DFT results

According to DFT-LDA, CmCo2 [Fd-3m] (using the crystal lattice of CmPt2) has a density of states within about 0.2 eV of the Fermi level of 1.604 states/eV per atom, a spin polarisation near the Fermi level of -75.03 % and a largest spin moment on one atom of 6.452 μB.
According to MACE-MPA-0 (machine-learned potential), Au6LiAg [Cmmm] ([010] axis strained by +1.5%, remaining dimensions unchanged) (remark: without LO-TO splitting) has a highest zone-center phonon frequency of 231 cm-1.
At the HSE12 level, K2NiF4-type rubidium tetrafluorozincate shows a calculated band gap of 7.42 eV.
As measured, unstrained AlAs (zinc blende, F-43m) has a highest zone-centre phonon of 363 cm⁻¹ (Raman). According to DFT (PBEsol), zinc-blende AlAs [F-43m] (+1.5% biaxial strain in the (110) plane) (remark: without LO-TO splitting) has a highest zone-center phonon frequency of 348 cm-1.
At the r²SCAN0 level, BaCaCdTe3 [Cmcm] shows a calculated smallest direct gap of 3.310 eV.
According to r2SCAN meta-GGA, Co3Ga2B2 [Cmmm] (on the lattice of Co3Al2B2) has a mean distance to the nearest neighbour of 2.098 Å and a mean distance from the Ga site to its 14 nearest neighbours of 2.620 Å.
At the DFT (PBEsol) level, NiAlGe [F-43m] (at 8 GPa) (remark: without LO-TO splitting) shows a highest zone-center phonon frequency of 324 cm-1.
At the DFT (PBEsol) level, Mg2AgGaTe4 [I-42m] shows a lowest optical phonon at the zone centre (negative if imaginary) of 36.45 cm⁻¹.
According to HSE06 hybrid DFT, Ba3HfZrTiO9 [P3m1] (under biaxial strain of +1% in the (0001) plane) has a lattice constant a of 5.871 Å, a lattice constant c of 7.081 Å, a density of 6.862 g/cm³, a mean distance to the nearest neighbour of 2.205 Å, a shortest distance from Ti to its first shell of neighbours of 1.992 Å and a longest distance from Ti to its first shell of neighbours of 1.997 Å.
According to DFT (PBEsol), YInS2 [R-3m] (keeping the ScInS2 lattice) (remark: without LO-TO splitting) has a highest zone-center phonon frequency of 282 cm-1.
Experiment gives unstrained SnS (orthorhombic, Pnma) a band gap of 1.08 eV (single crystal, 300 K, indirect, optical absorption). At the B3LYP level, tin monosulfide [P3m1] (under biaxial strain of -0.75% in the (0001) plane) shows a calculated band gap of 1.25 eV.
According to MACE-MPA-0 (machine-learned potential), HfCrC [P3m1] has a lowest optical phonon at the zone centre (negative if imaginary) of 155.9 cm⁻¹.
According to PET-OMat-S (machine-learned potential), V2CuAl [P4/mmm] has a shear modulus (Hill average) of 70.46 GPa, a Young's modulus (Hill average) of 183.0 GPa, an elastic constant C11 of 203.1 GPa, an elastic constant C12 of 168.7 GPa, an elastic constant C13 of 82.59 GPa and an elastic constant C33 of 288.2 GPa.
According to DFT-LDA, lead(II) oxide [Pnma] (under biaxial strain of -3% in the (100) plane) (remark: doubtful) has a lowest optical phonon at the zone centre (negative if imaginary) of 15.17 cm⁻¹.
According to r2SCAN meta-GGA, ordered BeSiP1.5As0.5 [C2] has a density of 2.919 g/cm³, a mean distance to the nearest neighbour of 2.203 Å, a lattice constant a of 11.52 Å, a lattice constant b of 5.167 Å, a lattice constant c of 5.173 Å and a β of the conventional cell of 116.5 °.
At the WC level, Sn5Si [P-62m] (remark: doubtful) shows a density of states within about 0.2 eV of the Fermi level of 0.495 states/eV per atom.
According to DFT (PBEsol), SrTaNO2 [P4mm] has a lowest optical phonon at the zone centre (negative if imaginary) of 104.2 cm⁻¹.
According to MACE-MPA-0 (machine-learned potential), YRh [P21/m] has a highest zone-centre vibration of the computed cell of 165.8 cm⁻¹.
According to DFT (PBEsol), chalcopyrite silver gallium telluride ([110] axis strained by -2.25%, remaining dimensions unchanged) has a lowest optical phonon at the zone centre (negative if imaginary) of 27.89 cm⁻¹.
At the DD-r²SCANH level, CsRb2Br3 [P-3m1] shows a calculated band gap of 7.31 eV.
At the HSE06 hybrid DFT level, Li6AsBi [P-6m2] shows a volume of 18.2 Å³/atom.
According to r2SCAN meta-GGA, Au2Al3 [P-3m1] has a density of 8.917 g/cm³, a mean distance to the nearest neighbour of 2.581 Å, a lattice constant a of 4.286 Å, a lattice constant c of 5.559 Å and a mean distance from the Au site to its 11 nearest neighbours of 2.875 Å.
At the r2SCAN meta-GGA level, PdAu7 [Fm-3m] shows a volume of 17.2 Å³/atom.
At the TASK level, LaHfSbO6 [P312] shows a mean electron effective mass of 0.74 m_e.